compound	space group	system	functional	remark	result	experimental value
AuPb₄	#68	-	r²SCAN, for its lowest face	-	surface energy 0.26 J/m²; work function 3.66 eV	-
Sc₆RuTe₂	#189	-	DFT-r2SCAN	-	net magnetic moment 0.00 μB per atom	-
columbite MgNb₂O₆	-	-	DFT-HSE06	-	computed least direct gap 5.20 eV; computed band gap with spin-orbit coupling 5.20 eV	optical gap = 4.2 eV (single crystal, 15 K, optical absorption edge)
dolomite-type SrSn(BO₃)₂	-	-	G0W0@r²SCAN	-	computed band gap by G0W0 7.01 eV	-
ZrN	#194	-	DFT-r2SCAN	-	shear modulus 175 GPa; Young's modulus 427 GPa	ZrN (cubic rocksalt, Fm-3m): shear modulus = 157 GPa; ZrN (fcc, Fm-3m): Young's modulus = 510 GPa
NaBaSn	Pnma	-	r²SCAN+rVV10	with most of the surface rearranged	mean surface energy of the equilibrium shape 0.44 J/m²; share of the equilibrium shape on its main form of face 25 %; flatness of the equilibrium shape 1.155; elongation of the equilibrium shape 1.02; sphericity of the equilibrium shape 0.93; formation energy of a 5 nm particle -0.361 eV per atom	-
MnZnGe(001) slab	#129	-	RPBE	-	adsorption energy of O by RPBE 0.795 eV	-
YTi₂Fe₉	#166	-	DFT-r2SCAN	-	shear modulus 85 GPa; Young's modulus 212 GPa	-
Pd₃Al₂(110) slab	#139	-	DFT-r2SCAN	-	work function 4.83 eV	-
LuTiO₃Br	#12	-	DFT-HSE06	without LO-TO splitting	highest zone-center phonon frequency 771 cm⁻¹	-
YAlSe₃(201) slab	#6	-	r²SCAN+rVV10	perhaps lowered by a distortion	surface energy 0.51 J/m²	-
RbScS₂	#166	-	r²SCAN+rVV10	-	net magnetic moment 0.00 μB per atom	-
Ca₃Pt₂(112̄0) slab	#148	-	DFT-r2SCAN	-	work function 2.69 eV	-
GdHO	#62	-	DFT-r2SCAN	-	shear modulus 67 GPa; Young's modulus 168 GPa	-
Ca₂NiAlO₅	#46	-	DFT-r2SCAN	-	largest atomic moment 1.01 μB; magnetisation 0.11 T; size of the spin polarisation at Fermi level 100 %; lead of parallel spins over the best other order 14 meV per magnetic atom	-
Tl	#225	-	DFT-r2SCAN	-	density 11.39 g/cm³; cohesive energy 2.07 eV/atom; states at Fermi level 0.593 per eV per atom	Tl (P63/mmc): cohesive energy = 1.87 eV per atom (0 K); Tl (α, hexagonal, P63/mmc): density = 11.85 g/cm³ (293 K)
CuPtPS₂	#36	-	DFT-r2SCAN	-	density 7.08 g/cm³; energy above competing phases -45 meV/atom; cohesive energy 4.32 eV/atom	-
ordered Mg₀.₇₅Zn₀.₂₅S(010) slab	#31	-	r²SCAN+rVV10	-	ionization potential 6.63 eV	-
Li₇Ti₁₁O₂₄	#12	-	DFT-r2SCAN	-	density 3.63 g/cm³; energy above competing phases 0 meV/atom; cohesive energy 6.20 eV/atom; states at Fermi level 0.16 per eV per atom	-
BaTm₂Te₄	#62	-	r²SCAN+rVV10	-	formation energy -1.80 eV per atom	-
InO	#61	-	DFT-HSE06	-	computed band gap with spin-orbit coupling 1.68 eV; energy above competing phases 72 meV/atom	-
La₃ZnSi₃	#63	-	DFT-r2SCAN	-	largest atomic moment 0.15 μB; magnetisation 0.07 T; size of the spin polarisation at Fermi level 21 %	-
BaSrPrNbO6	P-1	-	HSEsol	4f levels left out	computed least direct gap 4.76 eV; computed band gap with spin-orbit coupling 4.64 eV	-
Pb₂As₂O₅(100) slab	#14	-	DFT-r2SCAN	-	surface energy 0.17 J/m²	-
Ta₅Ga₃(112) slab	#140	-	DFT-r2SCAN	-	surface energy 2.49 J/m²	-
PrB₁₂(311) slab	#225	-	DFT-r2SCAN	-	work function 4.24 eV	-
ErV₃O₉	#15	-	DFT-r2SCAN	-	volume 18.0 Å³ per atom	-
Rh₅CdGa₄	#123	-	DFT-r2SCAN	-	computed band gap 0.00 eV	-
BaNd₂ZnO₅	#140	-	r²SCAN+rVV10	4f moments left out	net magnetic moment 0.00 μB per atom	-
Hf₂Si(312) slab	#140	-	DFT (LDA)	-	surface energy 2.51 J/m²	-
monoclinic ZrO₂	-	Ga-on-Zr substitution	r²SCAN, against HSE06's band edges	-	defect's donor level, below the conduction-band bottom 4.20 eV; defect's acceptor level, above the valence-band top 1.01 eV; defect's deepest level, from the nearer band edge 1.01 eV; peak of the defect's emission 3.07 eV; defect's classical barrier to capture 2.05 eV	-
Ti₂Si	#189	-	DFT-r2SCAN	-	formation energy -0.71 eV per atom	-